Simulation summary

r2SCAN+rVV10 gives V₇AuCu₁₆Cs₈Se₃₂ [P1, no. 1] (remark: the magnetic order is undecided) a largest local moment of 0.25 μ_B, a spontaneous magnetization of 0.01 T and an energy of the lowest non-ferromagnetic order relative to the ferromagnetic state of 0.0 meV per magnetic atom.
optB86b-vdW predicts that WPt₁₇O₃₆ [P-3m1, no. 164] (remark: the magnetic order is undecided) has a largest local moment of 0.60 μ_B and a spontaneous magnetization of 0.04 T.
r2SCAN gives ZnCu₄Ni₄ [I4/mmm, no. 139] a largest local moment of 0.38 μ_B, a spontaneous magnetization of 0.00 T, a magnitude of the spin polarization at the Fermi level of 0.00 % and an energy of the lowest non-ferromagnetic order relative to the ferromagnetic state of -6 meV per magnetic atom.
r2SCAN gives Ti₃N₂H [P-3m1, no. 164] (remark: the magnetic order is undecided) a largest local moment of 0.12 μ_B, a spontaneous magnetization of 0.08 T, a magnitude of the spin polarization at the Fermi level of 2 % and an energy of the lowest non-ferromagnetic order relative to the ferromagnetic state of 0.0 meV per magnetic atom.
r2SCAN gives Bi₈Ni₃Gd₄ [P-42m, no. 111] a largest local moment of 7.11 μ_B, a spontaneous magnetization of 0.00 T, a magnitude of the spin polarization at the Fermi level of 0.00 % and an energy of the lowest non-ferromagnetic order relative to the ferromagnetic state of -14 meV per magnetic atom.
r2SCAN+U+rVV10 predicts that Na3Mn(CO3)(PO4) [P21/m] has a largest local moment of 4.18 μ_B, a spontaneous magnetization of 0.00 T and an energy of the lowest non-ferromagnetic order relative to the ferromagnetic state of -3 meV per magnetic atom.
r2SCAN predicts that Ca7Ir16NbO48 [C2/m] (remark: the magnetic order is undecided) has a largest local moment of 0.69 μ_B, a spontaneous magnetization of 0.01 T and an energy of the lowest non-ferromagnetic order relative to the ferromagnetic state of -23 meV per magnetic atom.
r2SCAN+U gives Ni₃Na₂O₅ [P-1, no. 2] a largest local moment of 1.63 μ_B, a spontaneous magnetization of 0.00 T and an energy of the lowest non-ferromagnetic order relative to the ferromagnetic state of -20 meV per magnetic atom.
r2SCAN+U gives Ga7Ti8AsF48 [P-1] (remark: the magnetic order is undecided) a largest local moment of 0.72 μ_B, a spontaneous magnetization of 0.11 T and an energy of the lowest non-ferromagnetic order relative to the ferromagnetic state of 0.0 meV per magnetic atom.
r2SCAN+U predicts that V₂MgO₅ [Cmcm, no. 63] has a largest local moment of 0.70 μ_B, a spontaneous magnetization of 0.00 T and an energy of the lowest non-ferromagnetic order relative to the ferromagnetic state of -3 meV per magnetic atom.
r2SCAN predicts that Al₃Fe₄Mn [P4/mmm, no. 123] (remark: the magnetic order is undecided) has a largest local moment of 3.51 μ_B, a spontaneous magnetization of 0.46 T, a magnitude of the spin polarization at the Fermi level of 26 % and an energy of the lowest non-ferromagnetic order relative to the ferromagnetic state of -24 meV per magnetic atom.
r2SCAN predicts that Fe₄₇MgGe₁₆ [I4/mmm, no. 139] has a largest local moment of 2.75 μ_B, a spontaneous magnetization of 1.80 T, a magnitude of the spin polarization at the Fermi level of 2 % and an energy of the lowest non-ferromagnetic order relative to the ferromagnetic state of 67 meV per magnetic atom.
r2SCAN+rVV10 predicts that ZrTi6Sn4 [R-3m] (remark: the magnetic order is undecided) has a largest local moment of 0.70 μ_B, a spontaneous magnetization of 0.00 T, a magnitude of the spin polarization at the Fermi level of 0.00 % and an energy of the lowest non-ferromagnetic order relative to the ferromagnetic state of -4 meV per magnetic atom.
r2SCAN predicts that V₂SiO₅ [P-1, no. 2] (remark: the magnetic order is undecided) has a largest local moment of 1.48 μ_B, a spontaneous magnetization of 0.00 T and an energy of the lowest non-ferromagnetic order relative to the ferromagnetic state of -34 meV per magnetic atom.
r2SCAN gives Li18Ta17TcO36 [P3m1] (remark: the magnetic order is undecided) a largest local moment of 1.41 μ_B, a spontaneous magnetization of 0.03 T and an energy of the lowest non-ferromagnetic order relative to the ferromagnetic state of 0.0 meV per magnetic atom.
r2SCAN+U gives Sr13Mn8O30 [P-1] a largest local moment of 2.50 μ_B, a spontaneous magnetization of 0.00 T and an energy of the lowest non-ferromagnetic order relative to the ferromagnetic state of -8 meV per magnetic atom.
r2SCAN predicts that Cu₁₂RuO₁₆P₃ [Cm, no. 8] (remark: the magnetic order is undecided) has a largest local moment of 0.41 μ_B, a spontaneous magnetization of 0.03 T and an energy of the lowest non-ferromagnetic order relative to the ferromagnetic state of -10 meV per magnetic atom.
r2SCANh predicts that Cu18MgSc17O36 [P-3m1] has a largest local moment of 0.09 μ_B and a spontaneous magnetization of 0.01 T.
r2SCANh predicts that WGa₁₆Bi₈S₃₁ [P1, no. 1] has a largest local moment of 2.20 μ_B and a spontaneous magnetization of 0.03 T.
HSE06 gives MoCu₆O₈ [Pm-3, no. 200] (remark: the magnetic order is undecided) a largest local moment of 1.25 μ_B, a spontaneous magnetization of 0.00 T and an energy of the lowest non-ferromagnetic order relative to the ferromagnetic state of -26 meV per magnetic atom.
r2SCAN+rVV10 predicts that HfSc₅C₄ [C2/m, no. 12] has a largest local moment of 0.09 μ_B, a spontaneous magnetization of 0.08 T and a magnitude of the spin polarization at the Fermi level of 34 %.
r2SCAN predicts that GaGdGe [P3m1, no. 156] has a largest local moment of 7.08 μ_B, a spontaneous magnetization of 0.00 T, a magnitude of the spin polarization at the Fermi level of 0.00 % and an energy of the lowest non-ferromagnetic order relative to the ferromagnetic state of -18 meV per magnetic atom.
r2SCAN gives Co₃Fe₂Ge [P-3m1, no. 164] a largest local moment of 3.16 μ_B, a spontaneous magnetization of 1.83 T, a magnitude of the spin polarization at the Fermi level of 39 % and an energy of the lowest non-ferromagnetic order relative to the ferromagnetic state of 106 meV per magnetic atom.
r2SCAN gives Al₃Sc₂Gd₃O₁₂ garnet (remark: the magnetic order is undecided) a largest local moment of 6.89 μ_B, a spontaneous magnetization of 0.00 T and an energy of the lowest non-ferromagnetic order relative to the ferromagnetic state of 0.0 meV per magnetic atom. As measured, it has an ordered moment of 6.77 μB (powder, for Gd, field-saturated magnetisation per Gd at 2 K).
r2SCAN+U predicts that orthorhombic yttrium manganate has a largest local moment of 3.35 μ_B, a spontaneous magnetization of 0.82 T and an energy of the lowest non-ferromagnetic order relative to the ferromagnetic state of 4 meV per magnetic atom. Experiment gives YMnO3 (Pnma) an ordered moment of 3.1 μB (orthorhombic, for Mn, helical magnetic structure, neutron diffraction). Experiment gives YMnO3 (hexagonal, P63cm) a saturation moment per atom of 0.04 μB (in a saturating field, average per Mn over oxygen-deficient strained film on Al2O3 with coexisting ferromagnetic and antiferromagnetic regions, SQUID magnetometry).
r2SCAN gives MnScSi [P-62m, no. 189] a largest local moment of 3.38 μ_B, a spontaneous magnetization of 0.00 T, a magnitude of the spin polarization at the Fermi level of 0.00 % and an energy of the lowest non-ferromagnetic order relative to the ferromagnetic state of -71 meV per magnetic atom.
r2SCAN+U gives Pt₄Cu₄La₁₆PbBa₇O₄₀ [P1, no. 1] (remark: the magnetic order is undecided) a largest local moment of 0.63 μ_B, a spontaneous magnetization of 0.04 T and an energy of the lowest non-ferromagnetic order relative to the ferromagnetic state of 0.0 meV per magnetic atom.
r2SCAN+U+rVV10 gives Mo₃Ca₂O₈ [P-1, no. 2] a largest local moment of 1.08 μ_B and a spontaneous magnetization of 0.13 T.
r2SCAN+rVV10 predicts that YbCeSe₃ [Cmcm, no. 63] has a largest local moment of 0.75 μ_B, a spontaneous magnetization of 0.00 T and a magnitude of the spin polarization at the Fermi level of 0.00 %.
r2SCAN+rVV10 gives Bi7WAs8S24 [P1] a largest local moment of 1.42 μ_B, a spontaneous magnetization of 0.00 T and an energy of the lowest non-ferromagnetic order relative to the ferromagnetic state of -21 meV per magnetic atom.
r2SCAN predicts that RuCaO₄ [Pbcn, no. 60] has a largest local moment of 0.85 μ_B, a spontaneous magnetization of 0.00 T and an energy of the lowest non-ferromagnetic order relative to the ferromagnetic state of -21 meV per magnetic atom.
r2SCAN gives UNa₃Te₄ [P2/c, no. 13] a largest local moment of 1.73 μ_B, a spontaneous magnetization of 0.00 T and an energy of the lowest non-ferromagnetic order relative to the ferromagnetic state of -33 meV per magnetic atom.